Simulation summary

half-Heusler ScNiSb (F-43m), neutral Sb-on-Sc antisite, 48-atom cell / hybrid DFT (HSE06) / calculated largest spacing between adjacent energy levels near the Fermi level: 0.492 eV / calculated ε(lowest unoccupied) − ε(highest occupied): 0.492 eV; vs experiment: undoped ScNiSb (F-43m): band gap = 0.38 eV (Arrhenius fit of resistivity)
(100)-oriented BiCuSeO surface (#129), thickness t = 7.9 Å / DFT (PBE) / IP: 4.26 eV
Si5C7 (#1) / SCAN / m_e*: 0.54 m_e
FePtPd2Ni4 (#25), neutral point defect V_Ni (site 2 of 4), biaxially strained by -0.5% in the (010) plane (tetragonal {100}), cell of 32 atoms / DFT (PBEsol) / mean density of states in a window of roughly ±0.4 eV centred on E_F: 1.115 states/eV per atom / degree of spin polarisation around E_F: -39.52 % / total spin magnetic moment of the cell: 23.87 Bohr magnetons / largest local spin magnetic moment μ_spin: 2.939 Bohr magnetons
(10-11)-oriented Ca2P surface (#166), thickness t = 14.2 Å / DFT-LDA / mean density of states in a window of roughly ±0.2 eV centred on E_F: 0.556 states/eV per atom
(110)-oriented rock salt titanium nitride surface, thickness t = 4.5 Å / DFT (PBE) / surface energy γ: 2.80 J m⁻²
Li2PtSb (F-43m), (110) surface, 4.5 Å film / DFT (PBE) / nearest-neighbor distance averaged over all atoms: 2.594 Å / geometric slab thickness excluding atomic radii: 2.655 Å / minimum nearest-neighbour distance: 2.553 Å
(010)-oriented Ga3Al2As4Sb surface (#44), thickness t = 8.3 Å / DFT (PBE) / calculated VBM–CBM gap: 0.84 eV
YSb (yttrium antimonide) (#71) / DFT (PBE) / mean density of states in a window of roughly ±0.4 eV centred on E_F: 0.166 states/eV per atom / Drude plasma energy ħω_p averaged over directions: 2.520 eV / orientation-averaged ρλ product: 56.04 10⁻¹⁶ Ω m²
lautite (CuAsS) / optB86b-vdW / mean density of states in a window of roughly ±0.4 eV centred on E_F: 0.100 states/eV per atom
TiO2-II (Pbcn), (010) surface, 8.1 Å film / DFT-LDA / IP: 7.47 eV; vs experiment: TiO2 (anatase, I41/amd): ionisation energy = 7.3 eV (valence band maximum relative to vacuum)
GeSb2Te4 (R3m), sheet, 1 layer / hybrid DFT (HSE06) / calculated smallest direct gap: 0.671 eV
MgRuN2 (#160), neutral point defect V_Mg, 28-atom supercell, referenced to the pure elements / DFT (r2SCAN) / E_f: 3.46 eV
Sc2O2Se (#139), point defect I_Se, substitution level 1/5 / DFT (r2SCAN) / energy of substitution: 1.34 eV
WReO6 (#123), point defect Ta_W, substitution level 1/4 / DFT (PBE) / energy of substitution: -1.51 eV
Ta5NbS4O4 (#6) / DFT (PBE) / nearest-neighbor distance averaged over Nb atoms: 2.191 Å / nearest-neighbor distance averaged over Ta atoms: 2.151 Å
zinc-blende AlAs (F-43m) / DFT (PBEsol) / unit cell dimension a: 5.685 Å / calculated density: 3.684 g/cc / nearest-neighbor distance averaged over all atoms: 2.462 Å / minimum nearest-neighbour distance: 2.462 Å; vs experiment: a = 5.66 Å (298 K), density = 3.76 g/cm³ (zincblende, calculated from lattice parameter)
SnGeSi4O12 (#5) / SevenNet-l3i5 (machine-learned potential) / transverse elastic wave velocity in the polycrystal: 2.964 km/s / Debye temperature derived from elastic moduli: 401.1 K
Hf5TiN6 (#164), point defect Ta_Hf (site 2 of 3), substitution level 1/20 / DFT (PBE) / unit cell dimension a: 3.183 Å / c: 15.56 Å / average distance from the dopant site to its 6 nearest neighbors: 2.240 Å / relative variation of the volume per atom: -0.405 %
Cd4SnSiO8 (#10) / DFT (PBEsol) / average volume per atom: 11.8 Å³/atom
β-gallium oxide / PBE0@PBE / calculated VBM–CBM gap: 4.75 eV; vs experiment: band gap = 4.8 eV (β, 298 K)
MgScB4 (Pmmm), neutral Sc-on-Mg antisite, 24-atom cell / DFT-LDA / mean density of states in a window of roughly ±0.4 eV centred on E_F: 0.233 states/eV per atom
(11-20)-oriented Al3As2Sb surface (#156), thickness t = 4.1 Å / PET-OMat-S+D3(BJ) (machine-learned potential) / surface energy γ: 0.71 J m⁻²
CSi3 (#156) / Tersoff (force field) / average volume per atom: 14.5 Å³/atom
TiMo (#65) / DFT (PBEsol) / mean density of states in a window of roughly ±0.2 eV centred on E_F: 1.138 states/eV per atom / ⟨v_F⟩: 4.650 10⁵ m/s
4Hc-tantalum diselenide, 2D sheet, 1L nanosheet / DFT-LDA / vacuum work function: 5.65 eV; vs experiment: TaSe2 (P63/mmc): work function = 5.5 eV (film, 4 layers, in-situ ultraviolet photoemission)
Re3S4Cl (#2), 2D sheet, 2 layers thick / HSE06@PBE / calculated VBM–CBM gap: 2.10 eV
(100)-oriented Pt2GeSi surface (#51), thickness t = 4.9 Å / DFT (PBEsol) / vacuum work function: 4.86 eV
Mg3Cd (Pm-3m), (111) surface, 5.0 Å film / DFT (r2SCAN) (remark: doubtful) / mean density of states in a window of roughly ±0.2 eV centred on E_F: 0.385 states/eV per atom
(11-20)-oriented CoPd surface (#187), thickness t = 5.3 Å / DFT (PBE) / vacuum work function: 4.42 eV
PbZnS2 (#186), neutral point defect Pb_S (4-fold site), supercell size: 32 atoms / PBEsol0 / calculated largest spacing between adjacent energy levels near the Fermi level: 0.254 eV / calculated ε(lowest unoccupied) − ε(highest occupied): 0.000 eV
PdNiAu2 (#123) / RPBE (remark: doubtful: it includes the strain energy of another functional's geometry) / formation energy from the elements: 0.04 eV/atom